DFT results

CoNiGeSi (space group P21) by PET-OMat-S (machine-learned potential) → Hill-averaged shear modulus G_H 67.34 GPa, aggregate Young's modulus Y (VRH) 178.8 GPa
TiPBr (space group P3m1, trigonal), point defect Si_P, 1 out of 9 by hybrid DFT (HSE06) → total magnetic moment per cell 1 Bohr magnetons, max. atomic spin moment m_s 0.149 Bohr magnetons
hafnium zirconium titanium nitride (Hf₂ZrTi₂N₅) (space group Imm2, orthorhombic), (010) slab, film thickness 8.8 Å by PET-OMat-S (machine-learned potential) → surface energy per unit area 1.08 J m-2
PtPdGeSi (space group Pmn2₁, orthorhombic), (100) slab, film thickness 3.6 Å by DFT-PBEsol → mean nearest-neighbour distance 2.420 Å, slab thickness between the outermost nuclei 2.894 Å, minimum interatomic distance 2.381 Å
Re3Al (space group Cmcm), C substituting for Al, 1 in 6 by DFT-PBEsol → substitution energy 2.83 eV
ordered WGe₀.₅Si₀.₅ (space group P-6m2, hexagonal), (11-20) slab, film thickness 4.7 Å by DFT (r2SCAN) → surface energy per unit area 2.01 J m-2
ordered Ga₀.₇₅Al₀.₂₅N (space group P3m1, trigonal), point defect Alᵢ⁰, calculated in a cell of 32 atoms by WC (remark: doubtful) → total magnetic moment per cell 0.059 Bohr magnetons, max. atomic spin moment m_s 0.013 Bohr magnetons
zirconium niobium oxide (ZrNbO₄) (space group P-4m2, tetragonal) by DFT (LDA) (remark: doubtful) → average DOS within approximately ±0.4 eV of the Fermi level 0.505 states/eV per atom
lanthanum ruthenium silicide (LaRuSi₃) (space group I4mm, tetragonal), (100) slab, film thickness 4.3 Å by DFT-PBE → surface energy per unit area 1.31 J m-2
niobium tin sulfide (NbSnS₄) (space group P3m1, trigonal), point defect Snᵢ⁰, calculated in a cell of 24 atoms by r2SCAN+rVV10 → average DOS within approximately ±0.4 eV of the Fermi level 0.292 states/eV per atom
zinc-blende ZnSe, (110) slab, film thickness 17.9 Å by DFT-PBE → E_vac − E_CBM 3.93 eV [observed: electron affinity 4.12 eV ((110) face, photoemission ionisation energy minus band gap)]
Sn₂SO₃ (space group R-3m, rhombohedral), point defect V_Sn⁰ (6-fold site), supercell size: 24 atoms, reference: pure elements by DFT-PBEsol → defect formation enthalpy ΔH_f 9.83 eV
rubidium hexafluoroarsenate (space group R-3, rhombohedral), (11-20) slab, film thickness 11.7 Å by DFT-PBE → IP 9.36 eV
AuAg3 (space group Pmmn), (001) surface, 14.9 Å film by DFT-PBE (remark: doubtful: it includes the strain energy of another functional's geometry) → surface energy per unit area 0.95 J m-2
Fe-Pt-Ni compound Fe₄Pt₅Ni₇ (space group Cmm2, orthorhombic), point defect Ir_Pt (site 4 of 4), 20% Ir substitution by AM05 (remark: doubtful) → total magnetic moment per cell 18.51 Bohr magnetons
trigonal tellurium (space group P3₂21, trigonal), point defect Oᵢ⁰, +1% biaxial (0001) strain, 27-atom supercell, elemental reference states by MACE-MPA-0+D3(BJ) (machine-learned potential) (remark: doubtful) → defect formation enthalpy ΔH_f -0.44 eV
K2RhF6, (10-10) film, about 10 Å thick by AM05 → magnetization M 0.11 Bohr magnetons per atom
hafnium aluminum nitride (Hf₄AlN₃) (space group P6₃/mmc, hexagonal), point defect Hf_Al⁰, supercell size: 48 atoms, reference: pure elements by DFT-PBE (remark: doubtful) → defect formation enthalpy ΔH_f 1.16 eV
GaAl₄As₃Sb₂ (space group Cm, monoclinic) by hybrid DFT (HSE06) → calculated largest gap near E_F 0.859 eV, calculated energy gap between occupied and unoccupied states 0.859 eV
B3 aluminium phosphide, (110) slab, film thickness 5.8 Å by DFT (r2SCAN) → E_vac − E_CBM 5.16 eV
monoclinic Ga2S3 (space group Cc), (010) surface, 13.1 Å film by HSE06@PBE → E_vac − E_CBM 4.13 eV
CoV2Se4 (space group C2/m), (010) surface, 8.3 Å film by DFT (r2SCAN) (remark: doubtful: a missing or small moment may come from starting with too little spin, or none) → average DOS within approximately ±0.2 eV of the Fermi level 0.791 states/eV per atom
Ge₅Si₉ (space group P1, triclinic), point defect V_Ge⁰ (site 1 of 5), calculated in a cell of 28 atoms by DFT-PBE (remark: doubtful) → total magnetic moment per cell 0.445 Bohr magnetons, max. atomic spin moment m_s 0.068 Bohr magnetons
wurtzite AlN (space group P63mc), (10-10) surface, 10.8 Å film by HSE06@PBE → E_vac − E_CBM 2.67 eV [observed: AlN (P63mc): electron affinity 1.9 eV]